Calculated properties

formula; space group; expt.; theory; result
Ag3Cl2F3; Cm; -; r²SCAN; "ρλ along the worst axis 257 ×10⁻¹⁶ Ω m²; transport spin polarization 10 %"
Hf4NiRh; I422; -; r²SCAN; "dNN(Ni–Rh) 2.69 angstrom; dNN(Hf–Rh) 2.75 angstrom"
monoclinic NbPd4Ge; C2/c, no. 15; -; r²SCAN; "reflection dip wavelength λ_dip 460 nm; dip reflectance 54 %"
triclinic C28H34N4O2; P-1, no. 2; -; r2SCAN+rVV10; effective electron mass in the a direction 2.4 m_e
tetragonal Sc3TiNi4; P4/mmm, no. 123; -; r²SCAN; "real permittivity ε′ at 633 nm 0.31; imaginary relative permittivity (2nk) at 633 nm 8.6"
hexagonal HfRe2; P63/mmc, no. 194; -; r²SCAN; "average Hf Bader charge 1.68 e; average Re Bader charge -0.84 e"
Sn(SO4)2·2H2O; P21/c; -; HSE; "calculated min. direct gap 5.85 eV; calculated band gap with SOC 5.77 eV; calculated smallest direct gap including spin–orbit coupling (SOC) 5.85 eV"
monoclinic Ba2Cu2PaS5; C2/m, no. 12; -; r²SCAN; "Cu NQCC (absolute value) 12.7 MHz; highest NQR transition frequency for Cu 6.51 MHz"
monoclinic RuSiON5H12F7; Pc, no. 7; volume = 8.91 Å³/atom (100 K, diffraction); r2SCAN+rVV10; V/N 9 Å3/atom
orthorhombic Sr2Pd2Bi; Immm, no. 71; -; r2SCAN+rVV10; formation enthalpy -0.8 eV/atom
tetragonal Cs2AuHCl6; I4/mmm, no. 139; -; r2SCAN+rVV10; in-plane (ab) electron effective mass 1.2 m_e
monoclinic In4SnSe7; Pc, no. 7; -; r2SCAN+rVV10; "avg. Bader vol. (In) 20.8 Å3; avg. Bader vol. (Sn) 33.5 Å3; avg. Bader vol. (Se) 35.7 Å3"
La2Pd4SnSi3; P-4m2; -; r²SCAN; "dNN(Pd–Si) 2.44 angstrom; dNN(Pd–Sn) 2.63 angstrom; dNN(La–Pd) 3.28 angstrom"
tetragonal Mg4Cu3Au; P4/mmm, no. 123; -; r²SCAN; "CIE L* 92; CIELAB red-green coordinate a* -3; b* (CIELAB color) -1; CIE 1976 a,b chroma 3"
monoclinic C2H8Cl2N4NiS2; Cc, no. 9; -; r2SCAN+rVV10; m(Ni) 1.48 μ_B
orthorhombic PtAu6In; Amm2, no. 38; -; r²SCAN; V/N 18 Å3/atom